[r2SCAN meta-GGA] orthorhombic CaCu4SbAs in Cmmm, No. 65, external pressure of 12 GPa: density of states within about 0.4 eV of the Fermi energy = 0.202 states/eV per atom
[HSE06 hybrid DFT] tetragonal AlCrRh4Ga2 in P4/mmm, No. 123: volume = 13.5 Å³ per atom
[PET-MAD-S 1.6 (machine-learned potential)] AuCu3-type YPt3 (remark: without LO-TO splitting): highest optical phonon frequency at Γ = 188 cm^-1
[BEEF-vdW] hexagonal Hf4NiGaN2 in P-6m2, No. 187: ΔH_f = -0.99 eV atom⁻¹
[SOGGA] AuAg2InSn4 in P-3m1: density of states within about 0.2 eV of the Fermi energy = 0.467 states/eV per atom
[r²SCAN+D4] C16H4Br4N4 in P-1, +3.6% biaxial strain in the (100) plane, other dimensions held (remark: doubtful): reciprocal of the direction-averaged inverse hole effective mass = 1.911 m0
[HSE06+D3] rhombohedral CS2 (carbon disulphide) in R-3c, No. 167, external pressure of 1 GPa: volume = 25.4 Å³ per atom
[r2SCAN meta-GGA] cubic FeCr2S4 (iron thiochromite) in Fd-3m, No. 227: density of states within about 0.4 eV of the Fermi energy = 0.361 states/eV per atom, spin polarization near E_F = 96.07 %, largest local spin magnetic moment μ_spin = 3.200 μ_B; vs observed: ordered moment 3.69 μB (for Fe, 4 K, neutron powder diffraction)
[DD-RSH-CAM] ScNbF8 in Amm2: computed smallest valence-to-conduction band gap at the same k-point = 9.467 eV, median optical transition energy = 15.35 eV
[HSE06+D3(BJ)] C3Cl6 in P-1 (remark: doubtful): reciprocal of the direction-averaged inverse hole effective mass = 4.180 m0
[HSE06 hybrid DFT] TaFe2Al in P4/mmm, on the lattice of VFe2Al: computed energy band gap = 0.00 eV
[CHGNet 0.3.0 (machine-learned potential)] tetragonal FeSi5 in I4/mcm, No. 140, under biaxial strain of -2% in the (001) plane: volume = 13.0 Å³ per atom